{"formula": "tetragonal ZrS", "sg": "P4/nmm", "case": "-0.8% (110) biaxial strain", "xc": "optB88-vdW", "cell volume per atom [Å3/atom]": 17.8, "expt.": "unstrained ZrS (P4/nmm): volume 19.88 Å³/atom (diffraction)"}
{"formula": "tetragonal MgAlNS", "sg": "P4/mmm", "xc": "PET-OMat-S+D3(BJ) (machine-learned potential)", "cell volume per atom [Å3/atom]": 12.6}
{"formula": "orthorhombic AlCu", "sg": "Cmcm", "xc": "TPSS", "cell volume per atom [Å3/atom]": 13.5, "expt.": "AlCu (C2/m): volume 14.03 Å³/atom (diffraction)"}
{"formula": "cubic MgZnIn", "sg": "F-43m", "xc": "PET-OMat-S (machine-learned potential)", "cell volume per atom [Å3/atom]": 22.4}